GGA-PBEsol predicts that RbAuSe2O8 [No. 2] has an elastic Debye temperature of 140.2 K. DFT-LDA gives pyrite ferrous disulfide a calculated smallest direct gap of 0.245 eV. PET-OMAD-S+D3(BJ) (machine-learned potential) predicts that Al3PSb2 [No. 119] ((110) biaxial strain, ε = -0.5%) has an energy relative to the unstrained cell of 0.347 meV/atom and a mean in-plane stress, positive in tension of -0.438 GPa. optB88-vdW predicts that Ag2TiSe3 [No. 44] has a volume of 26.3 Å³ per atom. r²SCAN predicts that Ca2CoO3 [P-3m1] (remark: doubtful: the run may have ended in a false, metastable or unconverged electronic or spin state) has a calculated band gap of 0.00 eV. rVV10 gives ZrMoSe4 [C2/m] a bulk modulus of 36 GPa. PET-OMat-S (machine-learned potential) gives beta-trisilicon tetranitride [No. 176] (uniaxial strain ε = +2% along [0001]) a mean lattice thermal conductivity at 300 K of 149.3 W/(m K), a lattice thermal conductivity across the c axis at 300 K of 106.5 W/(m K), a lattice thermal conductivity along the c axis at 300 K of 234.8 W/(m K) and a mean lattice thermal conductivity at 300 K with a single isotope of each element of 155.8 W/(m K). In the lab, unstrained Si3N4 (P63/m) shows a thermal conductivity of 20 W/(m K) (ceramic, 300 to 1260 K, hot-pressed, mean over range) and a thermal conductivity of 69 W/(m K) (in the basal plane, 300 K). In the lab, unstrained Si3N4 (β, P63/m) shows a thermal conductivity of 180 W/(m K) (single crystal, along c, single grain within a sintered ceramic, thermoreflectance microscopy). HSE gives Y2NBr3 [No. 12] (remark: doubtful) a mean electron mass of 1.61 electron masses. PET-MAD-S 1.6 (machine-learned potential) predicts that RuGe2 [C2/m] has a lowest optical phonon at the zone centre (negative if imaginary) of 103.7 cm⁻¹. HSE gives A15 Ti3Ir [No. 223] a volume of 15.5 Å³ per atom. Experimentally, it has a volume of 15.71 Å³/atom (diffraction). DFT-LDA predicts that Ba2MnO3 [No. 71] has a net moment of 0.57 μB per atom. r²SCAN gives Sn4SSeTe2 [No. 160] ((11-20) biaxial strain, ε = +2.4%) a volume of 30.5 Å³ per atom. PET-OMAD-S+D3(BJ) (machine-learned potential) predicts that SrYAuSTe2 [Cmcm] has a shear modulus (Hill average) of 32.46 GPa, a Young's modulus (Hill average) of 81.85 GPa, a Poisson's ratio (Hill average) of 0.261, a longitudinal speed of sound in a polycrystal of 3.703 km/s, a transverse speed of sound in a polycrystal of 2.106 km/s and an elastic Debye temperature of 238.4 K. r²SCAN gives HfSnPtSeS5 [P1] (remark: doubtful: it includes the strain energy of another functional's geometry) an energy of formation of -0.85 eV per atom. PET-OMat-S (machine-learned potential) predicts that CsRbHCl [No. 160] (+1.6% biaxial strain parallel to (0001), zero out-of-plane strain) has a lowest optical phonon at the zone centre (negative if imaginary) of 43.54 cm⁻¹. MACE-MPA-0 (machine-learned potential) predicts that silver thioaluminate (AgAlS2) [No. 166] (uniaxial strain ε = -3.6% along [1-100]) has a volume of 19.7 Å³ per atom. Experiment gives unstrained AgAlS2 (P3m1) a volume of 18.14 Å³/atom (diffraction).